At the r2SCAN level, half-Heusler LiAlSi shows a volume of 17 Å³/atom. In experiments on LiAlSi (F-43m), the volume is 17.38 Å³/atom (diffraction).
At the vdW-DF3-opt2 level, Pt4TeSe4 (space group P-3m1) shows a volume of 20 Å³/atom.
At the r2SCAN+rVV10 level, Au₂S (space group #129) shows a volume of 22 Å³/atom. Experimentally, Au2S (Pn-3m) has a volume of 21.09 Å³/atom (diffraction).
According to r2SCAN+rVV10, AgIn₂SbTe₂ (space group #119) has a volume of 34 Å³/atom.
According to r2SCAN+rVV10, Nd2GeSe (space group P4/mmm) has a volume of 27 Å³/atom.
At the optB86b-vdW level, GeS2F12 (space group Pnnm) shows a volume of 14 Å³/atom.
According to r2SCAN, Mn₅Fe₂ (space group #15) has a volume of 13 Å³/atom.
According to r2SCAN+rVV10, ordered Mg₀.₇₅Cd₀.₂₅Te (space group #215) has a volume of 34 Å³/atom.